ordered AlSb0.5As0.5 (space group P-4m2) | RPBE | atomic volume: 27.3 Å3/atom
LaAg2 (space group P6/mmm) | MACE-MPA-0 (machine-learned potential) | wavenumber of the lowest-lying optical phonon at the Brillouin zone centre (negative if imaginary): 69.52 1/cm
LaAgO2 (space group R-3m), [0001] axis strained uniaxially by -1% | LDA | atomic volume: 18.7 Å3/atom
Ta2Mo2GeSi7 (space group P4mm) | PET-MAD-S 1.6 (machine-learned potential) | formation enthalpy: -0.38 eV/atom
CsCeO2 (space group P4/mmm), [001] axis strained uniaxially by +1% | PBE | magnetization M: 0.20 μB per atom
SnSi3CGe3 (space group Cm), (010)-plane biaxial strain: -1.5% | GFN1-xTB (tight binding) | atomic volume: 20.0 Å3/atom
SnMgSeTe (space group P3m1), with the lattice vectors of PbMgSeTe | PBE0@PBE | computed smallest valence-to-conduction band gap at the same k-point: 2.562 eV
HfSi (space group Cmmm) | PBE | atomic volume: 17.7 Å3/atom [experimental value: HfSi (Pnma): volume 16.97 Å³/atom (diffraction)]
Na4Fe3ZnAs4 (space group Pmm2), [100] axis strained uniaxially by +1% | PBE | magnetization M: 0.67 μB per atom
TiCo2Al (space group P4/mmm), [001] axis strained uniaxially by -1.6% | PBEsol | average DOS within approximately ±0.2 eV of the Fermi level: 0.644 states/eV per atom | average v_F: 3.047 10⁵ m/s | strain energy: 2.650 meV atom⁻¹ | uniaxial stress (tension positive): -4.438 GPa
ordered Al0.5Ga1.5O3 (space group R3) | PBEsol | computed smallest valence-to-conduction band gap at the same k-point: 3.503 eV [experimental value: Al0.5Ga1.5O3 (alloy, monoclinic beta, C2/m): band gap 5.15 eV (film, XPS energy loss onset)]
ordered Sn0.75Ge0.25O2 (space group C2/m), [010] axis strained uniaxially by -0.8% | PBEsol | computed electronic band gap: 0.94 eV
WGePbO6 (space group P2) | PBE | computed smallest valence-to-conduction band gap at the same k-point: 3.635 eV
alpha-Sn, under 0.5 GPa | r2SCAN | length of lattice vector a: 6.544 angstrom | ρ_calc: 5.628 g/cc | average nearest-neighbour interatomic distance: 2.833 angstrom | shortest bond length from Sn to its first coordination sphere: 2.833 angstrom | maximum first-shell bond length around tin: 2.833 angstrom | ΔV/V_0: -1.112 % [experimental value: Sn (diamond cubic, Fd-3m) at ambient pressure: a = 6.493 Å; Sn (gray tin, Fd-3m) at ambient pressure: density 5.75 g/cm³]
TiGeO4 (space group Cmmm) | MACE-MPA-0 (machine-learned potential) | atomic volume: 10.2 Å3/atom
LaAl2C (space group P6222) | MACE-MPA-0 (machine-learned potential) | formation enthalpy: -0.02 eV/atom
GaAlSe3 (space group Imma), with the lattice vectors of GaAlS3 | optB88-vdW | computed electronic band gap: 0.00 eV
In3GaSe3S (space group P3m1), -2% biaxial strain in the (0001) plane | PBE+D3(BJ) | strain energy: 6.487 meV atom⁻¹ | average of the two in-plane principal stresses (tension taken as positive): -1.851 GPa
Na4AsBr (space group I4/mmm) | PBE | atomic volume: 29.0 Å3/atom
ordered InP0.5As0.5 (space group P-4m2), +2% (110) biaxial strain, out-of-plane dimension fixed | PET-OMAD-S (machine-learned potential) | strain energy: 8.123 meV atom⁻¹ | average of the two in-plane principal stresses (tension taken as positive): 2.337 GPa
InGaPAs (space group P3m1), (11-20)-plane biaxial strain: -0.5% | PBE0@PBE | computed smallest valence-to-conduction band gap at the same k-point: 1.750 eV
AlB5N6 (space group P-6m2) | HSE06 | computed smallest valence-to-conduction band gap at the same k-point: 5.129 eV
RhCuAl4 (space group P4/mmm) | PET-OMAD-S (machine-learned potential) | K_0: 111 GPa
Cs2Pb2Br5I (space group Cmmm), +1.6% (010) biaxial strain, out-of-plane dimension fixed | HSE06@PBE | computed smallest valence-to-conduction band gap at the same k-point: 2.136 eV
KNbO3 (space group P4mm), (001)-plane biaxial strain: +0.75% | MS2 | computed electronic band gap: 1.86 eV
Li2ScTa (space group Pmm2), [100] axis strained uniaxially by +0.75% | PBEsol | atomic volume: 18.7 Å3/atom
2H-PbI2 | PBE0@PBE | computed electronic band gap: 3.54 eV [experimental value: band gap 2.3 eV]
Hf2Ag (space group I4/mmm), +3% biaxial strain in the (001) plane | PBEsol | relative change in the (001) interplanar spacing: -3.934 %
Fe2O3 (space group R-3c), [1-100] axis strained uniaxially by +1% | CHGNet 0.3.0 (machine-learned potential) | atomic volume: 10.7 Å3/atom [experimental value: unstrained Fe2O3 (R-3c): volume 10.06 Å³/atom (diffraction)]
PbTiTa2Se8 (space group Cm) | PBEsol | formation enthalpy: -0.57 eV/atom
Ba2SrTi3O9 (space group P4mm), (001)-plane biaxial strain: -0.8% | PBE | atomic volume: 13.0 Å3/atom
WSSe (space group P-6m2), P-6m2 ordering, 30% unlike pairs | LDA (remark: doubtful: it includes the strain energy of another functional's geometry) | energy relative to the P63mc ordering: 7.377 meV atom⁻¹